We ran DFT (PBEsol) on MoP2(100) surface in C2/m, #12 (film thickness 11.1 Å) and found that its workfunction is 4.66 eV. We ran DFT (PBEsol) on AlVC2 in R3m, #160 and found that its elastic constant C13 is 107.4 GPa, its elastic constant C33 is 279.1 GPa, its elastic constant C44 is 52.61 GPa, its ν_H is 0.337, its longitudinal sound velocity v_l (polycrystalline) is 8.448 km/s and its isotropic aggregate V_S is 4.193 km/s. When the (0001) surface of geikielite (MgTiO3) in R-3 (4.6 Å film) is calculated with DFT (PBEsol), the mean nearest-neighbour (NN) spacing is 1.899 Å, the geometric slab thickness excluding atomic radii is 3.093 Å and the minimum nearest-neighbour distance is 1.897 Å. When the (100) surface of MnP-type NiSi in Pnma (5.1 Å film) is calculated with DFT-LDA, the electronic density of states near the Fermi level (within about 0.2 eV) is 0.750 states/eV per atom. When ordered Ga0.5Al0.5Sb(11-20) surface in R3m, #160 (film thickness 8.8 Å) is calculated with DFT-LDA (remark: doubtful: it includes the strain energy of another functional's geometry), the E_surf is 0.66 J m⁻². We ran DFT (PBE) on the neutral S vacancy (V_{S}) (site 5 of 6) in MgHg2Zn3S6 in Cm, #8 (relative to the pure elements, supercell of 24 atoms) and found that its formation energy E_f is 1.58 eV. We ran GW (G₀W₀@PBE) on Cs2LiAgCl4 in P4mm, #99 and found that its theoretical electronic band gap is 4.68 eV. When alpha-GeSe in Pnma is calculated with HSE06@PBE, the theoretical electronic band gap is 1.16 eV. Experimentally, it has a band gap of 1.0 eV (single crystal, optical absorption). When Ta2O5(010) surface in Cmmm, #65 (film thickness 19.5 Å) is calculated with DFT (PBE), the valence band maximum below the vacuum level is 5.58 eV. When Cu at the Pt position (Cu_{Pt}) in K2PtS2 in C2/m, #12 (site fraction 1/7) is calculated with DFT (PBE), the net μ_spin per cell is 1 μ_B and the largest local magnetic moment (spin contribution) is 0.297 μ_B. We ran PBE0@PBE on trirutile-type MgTa2O6(001) surface (film thickness 4.6 Å) and found that its theoretical min. direct gap is 4.376 eV. Experimentally, bulk MgTa2O6 (P42/mnm) has a band gap of 4.28 eV (absorption edge in optical transmission). When thortveitite-type Lu2Si2O7 is calculated with HSE06@PBE, the theoretical electronic band gap is 6.67 eV. As measured, it has an optical gap of 7.15 eV (10 K, exciton peak in synchrotron VUV luminescence excitation).